Computed values

GGA-PBE predicts that As4 In6 P1 Sb1 [R3] ([1-100] axis strained uniaxially by +1%) has an energy relative to the unstrained cell of 0.488 meV/atom and a uniaxial stress, positive in tension of 0.614 GPa.
PW91 gives Co2 Cu1 Fe2 Ni7 [P-4m2] (under +3.38% shear between [110] and [001]) a magnetic moment of 1.0 μB per atom.
GFN1-xTB (tight binding) predicts that Si2 Sn1 [Fm-3m] has a volume of 22 Å³ per atom.
WC predicts that GaAlAsSb [R3m] has a volume of 26 Å³ per atom.
GGA-PBEsol gives Cu5 Pd1 Sn2 [Pm] ([100] axis strained uniaxially by +1%) a volume of 14 Å³ per atom.
PBE+U predicts that LiLaMn2O6 [Pmc21] has a formation energy of -2.4 eV per atom.
GGA-PBE predicts that Co5 Rh1 [Pmm2] (same cell size and shape as Ru$_5$Rh) has a density of states within about 0.4 eV of the Fermi level of 1.298 states/eV per atom, a spin polarisation near the Fermi level of -61.95 % and a largest spin moment on one atom of 1.957 μB.
HSE03 predicts that α-BeCl$_2$ [Ibam] ((001) biaxial strain, ε$_∥$ = +3.6%, ε$_⊥$ = 0) has a calculated band gap of 7.6 eV.
GFN1-xTB (tight binding) gives Si1 Sn1 [R3m] a volume of 27 Å³ per atom.
SevenNet-l3i5 (machine-learned potential) gives Na3PaF8 [I4/mmm] (+2.4% uniaxial strain along [001]) an energy relative to the unstrained cell of 1.972 meV/atom and a uniaxial stress, positive in tension of 1.874 GPa.
DFT-LDA predicts that Br4 Cu1 Sb1 [P2/m] (external pressure of 2 GPa) has a lattice constant a of 6.038 Å, a lattice constant b of 3.799 Å, a lattice constant c of 6.542 Å, a density of 5.595 g/cm³, a mean distance to the nearest neighbour of 2.575 Å and a shortest distance from Cu to its first shell of neighbours of 2.516 Å.
GGA-PBEsol gives cadmoselite (CdSe) (remark: without LO-TO splitting) a highest zone-center phonon of 184 cm⁻¹.
GFN1-xTB (tight binding) predicts that a two-dimensional crystal of S1 Se1 Zr1 (biaxially strained in plane by +0.5%) has an energy relative to the unstrained cell of 0.427 meV/atom and a mean in-plane stress, positive in tension of 0.319 N/m.
MACE-MPA-0 (machine-learned potential) predicts that Ag2NiSn [Fm-3m] has a lowest optical phonon at the zone centre (negative if imaginary) of 75.34 cm⁻¹.
CHGNet 0.3.0 (machine-learned potential) predicts that Cr1 Cu1 O2 [C2/m] ((001) plane strained biaxially by -0.5%) (remark: doubtful) has a volume of 11 Å³ per atom. Experiment gives unstrained Cr1 Cu1 O2 (R-3m) a volume of 10.91 Å³/atom (diffraction).
PET-OMAD-S (machine-learned potential) gives Al3 In1 Ti4 [Cmmm] a bulk modulus of 109 GPa.
DFT-LDA gives Mo3 Pt1 [Pm-3m] a density of states within about 0.2 eV of the Fermi level of 0.828 states/eV per atom.
SevenNet-l3i5+D3(BJ) (machine-learned potential) predicts that Ga4 S1 Se3 [Pm] has a bulk modulus of 34 GPa.
GGA-PBE gives MnCuGa2 [P4/mmm] (remark: doubtful: it includes the strain energy of another functional's geometry) a formation energy of -0.1 eV per atom.
MACE-MPA-0 (machine-learned potential) gives CuCr4AlTe8 [F-43m] (+2.4% uniaxial strain along [110]) an energy relative to the unstrained cell of 2.554 meV/atom and a uniaxial stress, positive in tension of 1.331 GPa.
GGA-PBE gives a two-dimensional crystal of F6 Sn1 Zr1 (biaxially strained in plane by +1%) an ionization energy of 7.0 eV.
GGA-PBE gives Sr2HfTiO6 [P4/mmm] (-2.4% biaxial strain in the (001) plane) an energy relative to the unstrained cell of 19.32 meV/atom and a mean in-plane stress, positive in tension of -10.25 GPa.
GGA-PBEsol gives C2 Mo1 Si1 [P6$_3$mc] ((0001) plane strained biaxially by +2%) (remark: doubtful) a density of states within about 0.2 eV of the Fermi level of 0.346 states/eV per atom.
EAM (force field) gives AgCu2Al2 [R3m] a bulk modulus of 113 GPa.
r²SCAN gives Al1 O6 Sb2 Ti1 [Pmm2] (external pressure of 7.5 GPa) a magnetic moment of 0.1 μB per atom.
SCAN gives Fe1 Ni1 [R-3m] (remark: doubtful: it includes the strain energy of another functional's geometry) a formation energy of 0.0 eV per atom.
DFT-LDA predicts that S6 W2 Zr1 [P3m1] has a volume of 18 Å³ per atom.
GGA-PBEsol gives a two-dimensional crystal of Se1 Te1 W1 an ionization energy of 4.9 eV.
vdW-DF2 predicts that Cl2 Fe1 [R-3m] ((0001) plane strained biaxially by +0.75%) has a density of states within about 0.2 eV of the Fermi level of 1.145 states/eV per atom, a mean Fermi velocity of 1.018 10⁵ m/s, a spin polarisation near the Fermi level of -100 % and a largest spin moment on one atom of 3.567 μB. In the lab, unstrained Cl2 Fe1 (hexagonal, R-3m) shows an ordered moment of 4.4 μB (for Fe, neutron diffraction).
GGA-PBEsol gives Pb1 Si4 [I-4m2] a formation energy of 0.3 eV per atom.
WC predicts that TiTaNbC3 [Pm] (+4.5% shear strain between [001] and [100]) has a calculated band gap of 0.0 eV.
GGA-PBE predicts that C6 Ti5 V1 [C2/m] has a volume of 10 Å³ per atom.